Computed values

RbBa2P5O15 (space group Pc, #7) was studied in rVV10, where its unit-cell edge length a equals 8.722 angstrom, its b-axis length equals 7.335 angstrom, its length of lattice vector c equals 13.900 angstrom and its unit cell parameter beta equals 128.34 deg.
alpha-diarsenic tritelluride (space group C2/m, #12) was studied in PBE0, where its unit-cell edge length a equals 15.030 angstrom, its b-axis length equals 3.994 angstrom, its length of lattice vector c equals 10.173 angstrom and its unit cell parameter beta equals 93.89 deg. Experimentally, As2Te3 (C2/m) has a = 14.4 Å (300 K, on the paper's own axes).
BiTeI (space group P3m1) was studied in PBE0, where its unit-cell edge length a equals 4.382 angstrom and its length of lattice vector c equals 7.419 angstrom. In experiments on it, a = 4.31, c = 6.83 Å (CdI2 type (C6)).
Within B3LYP, marcasite-type osmium diphosphide is found to have a unit-cell edge length a of 5.134 angstrom, a b-axis length of 5.963 angstrom and a length of lattice vector c of 2.982 angstrom. Measurements on it find a = 5.084, b = 5.874, c = 2.904 Å (120 K, diffraction, on the paper's own axes).
Within rev-vdW-DF2, vacancy-ordered double perovskite rubidium hexabromotellurate(IV) (space group Fm-3m, #225) is found to have a unit-cell edge length a of 10.740 angstrom. Measurements on Rb2TeBr6 (Fm-3m) find a = 10.713 Å (X-ray diffraction).
Within B3LYP, PtHg (space group P4/mmm) is found to have a unit-cell edge length a of 3.068 angstrom and a length of lattice vector c of 3.976 angstrom. Experiment gives PtHg (P4/mmm) a = 2.971, c = 3.825 Å (diffraction).
Th7Rh3 (space group P63mc, #186) was studied in HSE06+D3, where its unit-cell edge length a equals 9.777 angstrom and its length of lattice vector c equals 6.169 angstrom. In experiments on it, a = 10.031, c = 6.287 Å (D102).
Within PBEsol, niobium(V) bromide (NbBr5) (space group P-1, #2) is found to have a unit-cell edge length a of 6.614 angstrom, a b-axis length of 7.138 angstrom, a length of lattice vector c of 9.644 angstrom, a unit-cell parameter α of 108.98 deg, a unit cell parameter beta of 90.86 deg and a unit cell angle ∠(a, b) of 116.08 deg.
Within revTPSS, fcc calcium metal is found to have a unit-cell edge length a of 5.517 angstrom. Experimentally, it has a = 5.588 Å (ccp, 298 K, average of several determinations).
bytízite (Cu3SbSe3) was studied in r2SCAN, where its unit-cell edge length a equals 8.017 angstrom, its b-axis length equals 10.604 angstrom and its length of lattice vector c equals 6.829 angstrom. Experiment gives Cu3SbSe3 (Pnma) a = 7.987, b = 10.614, c = 6.837 Å (diffraction, on the paper's own axes).
Within vdW-DF2, GdNi (space group Cmcm, #63) is found to have a unit-cell edge length a of 3.844 angstrom, a b-axis length of 10.703 angstrom and a length of lattice vector c of 4.323 angstrom. In the lab, it shows a = 3.764, b = 10.329, c = 4.242 Å (diffraction, on the paper's own axes).
Within vdW-DF-cx, caesium silver antimony chloride double perovskite is found to have a unit-cell edge length a of 10.612 angstrom. When it is measured, a = 10.664 Å (213 K, diffraction).
D88 pentatitanium trisilicide was studied in r2SCANh, where its unit-cell edge length a equals 7.424 angstrom and its length of lattice vector c equals 5.097 angstrom. Measurements on Ti5Si3 (P63/mcm) find a = 7.47, c = 5.16 Å (D8_8, Mn5Si3 type).
Within revPBE, cadmium(II) telluride (CdTe) is found to have a unit-cell edge length a of 6.691 angstrom. Experimentally, it has a = 6.48 Å (zincblende, 300 K).
rock-salt NaBr (space group Fm-3m) was studied in PBE0, where its unit-cell edge length a equals 5.989 angstrom. In experiments on NaBr (Fm-3m), a = 5.96 Å (cubic, single crystal).
B20 PtAl (space group P213, #198) was studied in vdW-DF-cx, where its unit-cell edge length a equals 4.880 angstrom. Measurements on it find a = 4.866 Å (FeSi type).
C15 CaAl2 (space group Fd-3m) was studied in revPBE+D3, where its unit-cell edge length a equals 7.857 angstrom. Measurements on it find a = 8.04 Å (C15 (Cu2Mg type), diffraction).
Within r2SCAN, zircon dysprosium orthovanadate is found to have a unit-cell edge length a of 7.121 angstrom and a length of lattice vector c of 6.269 angstrom. Experiment gives it a = 7.148, c = 6.308 Å (powder).
Within optB88-vdW, copper (Cu) is found to have a unit-cell edge length a of 3.629 angstrom. As measured, it has a = 3.615 Å (fcc).
Within BLYP, Cu3SbSe4 (space group I-42m, #121) is found to have a unit-cell edge length a of 5.861 angstrom and a length of lattice vector c of 11.684 angstrom. In the lab, it shows a = 5.654, c = 11.256 Å (298 K).
half-Heusler TiPtSn was studied in AM05, where its unit-cell edge length a equals 6.149 angstrom. In the lab, it shows a = 6.16 Å (diffraction).
Pb7O4(BO3)Br3 (space group C2/c) was studied in r2SCANh, where its unit-cell edge length a equals 16.474 angstrom, its b-axis length equals 8.917 angstrom, its length of lattice vector c equals 21.525 angstrom and its unit cell parameter beta equals 98.50 deg.
Within r2SCAN, Rb(H2SeO3)(HSeO3) (space group P212121, #19) is found to have a unit-cell edge length a of 5.941 angstrom, a b-axis length of 6.268 angstrom and a length of lattice vector c of 17.840 angstrom. Experimentally, it has a = 5.919, b = 6.252, c = 17.951 Å (diffraction, on the paper's own axes).
Within HSE06+D3, LiGaO2 (space group Pna21) is found to have a unit-cell edge length a of 5.355 angstrom, a b-axis length of 6.279 angstrom and a length of lattice vector c of 4.951 angstrom. In the lab, LiGaO2 (Pna21) shows a = 5.406, c = 5.013 Å (on the paper's own axes).
cubic perovskite strontium titanium trioxide was studied in r2SCAN0, where its unit-cell edge length a equals 3.881 angstrom. In experiments on SrTiO3 (Pm-3m), a = 3.905 Å (cubic perovskite, single crystal, XRD).
half-Heusler MnIrSn was studied in r2SCAN+D3, where its unit-cell edge length a equals 6.111 angstrom. In experiments on it, a = 6.182 Å (diffraction).
α′-NaV2O5 was studied in PBE+D3, where its unit-cell edge length a equals 3.597 angstrom, its b-axis length equals 11.276 angstrom and its length of lattice vector c equals 4.790 angstrom. As measured, NaV2O5 (Pmmn) has a = 3.61 Å (X-ray diffraction, on the paper's own axes).
Within AM05, A15 niobium-three-tin (space group Pm-3n, #223) is found to have a unit-cell edge length a of 5.251 angstrom. As measured, Nb3Sn (Pm-3n) has a = 5.273 Å (diffraction).
D022 niobium trialuminide was studied in r2SCAN+D4, where its unit-cell edge length a equals 3.824 angstrom and its length of lattice vector c equals 8.552 angstrom. In experiments on NbAl3 (I4/mmm), a = 3.841, c = 8.609 Å (D0_22).
Within revPBE+D3, cubic silicon diphosphate (space group Pa-3, #205) is found to have a unit-cell edge length a of 7.680 angstrom. As measured, SiP2O7 (Pa-3) has a = 7.48 Å (K6_1 type).
orthorhombic indium orthovanadate was studied in PBEsol, where its unit-cell edge length a equals 5.736 angstrom, its b-axis length equals 8.550 angstrom and its length of lattice vector c equals 6.642 angstrom. Measurements on InVO4 (Cmcm) find a = 5.758, b = 8.53, c = 6.587 Å (powder X-ray diffraction, on the paper's own axes).
Within PBE0, half-Heusler MnPtSn is found to have a unit-cell edge length a of 6.255 angstrom. When it is measured, a = 6.264 Å (polycrystal).